Experiment gives Al1 Hf1 (Cmcm) a formation enthalpy of -79.79 kJ/mol (direct synthesis calorimetry). rhombohedral Al1 Hf1 (#166) was studied in r2SCAN meta-GGA, where its E_f equals -0.47 eV per atom.
In experiments on Ag on SiO2 (amorphous), the Schottky barrier for electrons is 4.15 eV (film, photoresponse). fcc Ag(111)/SiO₂(101) (P4₁2₁2) was studied in r²SCAN+rVV10 with HSE06 band edges (remark: this method failed a lab check: a barrier's change between two metals on one substrate), where its φBn equals 3.49 eV and its φBp equals 4.06 eV.
Within r2SCAN meta-GGA, IrMn/SiO₂ (remark: a learned potential made the glass) is found to have a metal gate effective work function of 4.64 eV, a vacuum WF of the gate electrode with the dielectric removed of 4.86 eV and a W_sep (unrelaxed) of 0.851 J m⁻².
cubic ZnS(100) with a cubic CoAl(110) overlayer, coincidence cell 2 was studied in r²SCAN+rVV10 (remark: this method failed a lab check: work of separation), where its work of separation equals 1.91 J m⁻².
When Cu on Ge is measured, the Schottky barrier for electrons is 0.52 eV (300 K). Within r²SCAN with HSE06 band edges, the interface between Cu and Ge(100) is found to have a φBn of 0.563 eV and a φBp of 0.0892 eV.
Within r²SCAN+rVV10, cubic C(110) with a tetragonal Zr₃Te(101) overlayer, coincidence cell 2 is found to have a minimum distance across the interface d_min of 2.12 angstrom.
Ta4Ni2O (Fd-3m) was studied in r2SCAN meta-GGA, where its density equals 14.81 g/cm3, its decomposition energy (negative if stable) equals 64 meV per atom, its atomisation energy per atom equals 7.04 eV per atom and its electronic density of states at the Fermi level N(EF) equals 0.24 per eV per atom.
the interface of Al₀.₃₇₅Ga₀.₆₂₅N with In₀.₁₂₅Ga₀.₈₇₅N (substrate: Al₀.₀₆₂₅Ga₀.₉₃₇₅N(0001)) was studied in HSE06+SOC (remark: this method failed a lab check: barrier for holes), where its valence band offset of Al₀.₃₇₅Ga₀.₆₂₅N with respect to In₀.₁₂₅Ga₀.₈₇₅N equals -0.405 eV.
cubic SrO(100) with a cubic CoGa(110) overlayer was studied in r²SCAN+rVV10, where its minimum distance across the interface d_min equals 1.93 angstrom and its interface dipole equals 2.09 eV.
Within r²SCAN+rVV10, cubic ScF₃(110) with a tetragonal MoSi₂(110) overlayer, coincidence cell 2 (remark: this method failed a lab check: work of separation) is found to have a work of separation of 0.629 J m⁻².
Within r²SCAN+rVV10 with HSE06 band edges, P42/mnm MgF2(100) on P212121 GeF2(011), fit 2 is found to have a valence band offset of MgF₂ with respect to GeF₂ of -3.45 eV and a conduction band offset of MgF₂ with respect to GeF₂ of 1.04 eV.
orthorhombic AlGaN₂(010) [wurtzite (10-10)] with a hexagonal LaZn₅(11-21) overlayer was studied in r²SCAN+rVV10, where its minimum distance across the interface d_min equals 1.96 angstrom and its interface dipole equals -0.816 eV.
orthorhombic SrN₆(001) on top of monoclinic Ga₂O₃(100) was studied in r²SCAN+rVV10 with HSE06 band edges, where its valence band offset of SrN₆ with respect to Ga₂O₃ equals 0.711 eV and its conduction band offset of SrN₆ with respect to Ga₂O₃ equals 1.46 eV.
Measurements on LaAlO3 (R-3c) find a band gap of 5.6 eV (single crystal, optical measurement). Within HSE06 hybrid DFT, rhombohedral LaAlO3 (R-3c) is found to have a calculated direct band gap of 5.37 eV and a calculated band gap including spin-orbit coupling of 5.31 eV.
cubic BaF₂(111) with a cubic Tl₂PtCl₆(111) overlayer was studied in r²SCAN+rVV10, where its work of separation equals 0.297 J m⁻², its minimum distance across the interface d_min equals 2.73 angstrom and its interface dipole equals 0.294 eV.
Within r²SCAN+rVV10 with HSE06 band edges, cubic NaCl(100) on top of CsCl-type TlCl(100) is found to have a valence band offset of NaCl with respect to TlCl of -2.61 eV and a conduction band offset of NaCl with respect to TlCl of 1.81 eV.
Within r²SCAN+rVV10, Pm-3m KZnF3(110) on Fm-3m CaF2(110) is found to have a work of separation of 0.790 J m⁻², a minimum distance across the interface d_min of 2.25 angstrom and an interface dipole of 1.87 eV.
cubic ZnAl₂O₄(110) with a cubic CuBr(110) overlayer was studied in r²SCAN+rVV10, where its work of separation equals 0.766 J m⁻², its minimum distance across the interface d_min equals 1.91 angstrom and its interface dipole equals 0.136 eV.
rhombohedral Ni3 P1 W2 (#166) was studied in r2SCAN meta-GGA (remark: the magnetic order is undecided), where its largest local moment equals 0.42 Bohr magnetons, its volume magnetization μ0M equals 0.23 T, its abs(P(EF)) equals 16 % and its E(lowest non-FM order) − E(FM) equals 3 meV per magnetic atom.
Within r²SCAN+rVV10, rhombohedral La₂GeI₂(0001) with a cubic ZnS(110) overlayer is found to have a work of separation of 0.208 J m⁻², a minimum distance across the interface d_min of 3.55 angstrom and an interface dipole of 0.276 eV.
Within r²SCAN+rVV10, P21/c Pd7Se2(10-1) on P42/mnm MgSb2O6(001) (remark: this method failed a lab check: work of separation) is found to have a work of separation of 1.66 J m⁻².
Within r²SCAN+rVV10, tetragonal AlInP₂(112) [zincblende (110)] with a cubic ScN(100) overlayer is found to have a work of separation of 0.707 J m⁻², a minimum distance across the interface d_min of 1.95 angstrom and an interface dipole of -1.81 eV.
Within r²SCAN+rVV10 with HSE06 band edges, orthorhombic V₂MoO₈(010) on top of cubic InP(111)B is found to have a valence band offset of V₂MoO₈ with respect to InP of -1.80 eV and a conduction band offset of V₂MoO₈ with respect to InP of -1.24 eV.
P63/mmc BN(0001) on Cmcm DyCl3(010) was studied in r²SCAN+rVV10, where its work of separation equals 0.264 J m⁻², its minimum distance across the interface d_min equals 3.16 angstrom and its interface dipole equals -0.0355 eV.